Simulation summary

alpha-CsSnI3 (space group Pm-3m), +1.6% uniaxial strain along [001], other dimensions held | r2SCAN+SOC | calculated band gap: 0.18 eV
rutile-type zirconium dioxide | GW (G0W0@PBE) | calculated band gap: 5.16 eV; vs measured: ZrO2 (phase not stated): band gap 5.8 eV
HfSnO4 (space group P-4m2, #115) | r2SCAN+rVV10 | calculated band gap: 2.44 eV
γ-silicon nitride (space group Fd-3m, #227) | HSE06@PBE | calculated band gap: 4.73 eV; vs measured: band gap 4.85 eV (powder, soft X-ray emission and absorption)
W4S3Se2Te3 (space group Pm, #6) | rev-vdW-DF2 | calculated band gap: 0.00 eV
indium monoselenide, atomically thin sheet, isotropic in-plane strain of +3% | HSE06@PBE | calculated band gap: 2.30 eV
ordered Si0.5Ge0.5 (space group Cm, #8), -1.6% (010) biaxial strain | DFT-HSE06 | calculated band gap: 0.91 eV; vs measured: Si0.5Ge0.5 (alloy, amorphous): optical gap 1.43 eV (film, hydrogenated a-Si,Ge:H, about 50 at.% Ge, magnetron sputtered, Tauc plot)
BN (space group F-43m), +1% biaxial strain in the (001) plane | DFT (LDA) | calculated band gap: 4.07 eV; vs measured: unstrained BN (cubic (zincblende), F-43m): band gap 6.0 eV (indirect)
BaSrTi2O6 (space group R3m), -2% biaxial strain in the (0001) plane | DFT-PBEsol | calculated band gap: 1.90 eV; vs measured: Ba0.5Sr0.5TiO3 (alloy, Pm-3m): optical gap 3.96 eV (film)
GeSi2 (space group P3m1), -3% uniaxial strain along [0001], other dimensions held | r2SCANh | calculated band gap: 0.91 eV
HfSnS2Se2, sheet, +1.5% biaxial strain in its plane | DFT (LDA) | calculated band gap: 0.00 eV
SnSSe (space group P1, #1) | HSE06@PBE | calculated band gap: 2.22 eV; vs measured: SnSSe (alloy, P-3m1): band gap 1.59 eV (nanostructure, diffuse reflectance)